First-principles data

Within PBEsol, Bi2Ir2O7 (Fd-3m) (-0.8% uniaxial strain along [111]) is found to have a V/N of 12 A^3/atom.
Within r2SCAN, CuPd5Cd2 (I4/mmm) is found to have a V/N of 16 A^3/atom.
Within r2SCAN, EuAgTeF (P4/nmm) is found to have a V/N of 22 A^3/atom.
Within mBEEF, Mg4Pt2GaPb (P-6m2) is found to have a V/N of 19 A^3/atom.
Mn5PtCo6 (Cmmm) was studied in r2SCAN, where its V/N equals 12 A^3/atom.
Within GAM, SnGe4Se5 (C2/m) is found to have a V/N of 27 A^3/atom.
tantalum(V) oxide (C2/m) ((010)-plane biaxial strain: -0.75%) was studied in SevenNet-l3i5 (machine-learned potential), where its V/N equals 18 A^3/atom. Experiment gives unstrained Ta2O5 (Pmmm) a volume of 12.73 Å³/atom (diffraction).
Within PET-OMAD-S (machine-learned potential), KRhSe2 (R-3m) (+1% uniaxial strain along [0001]) is found to have a V/N of 22 A^3/atom.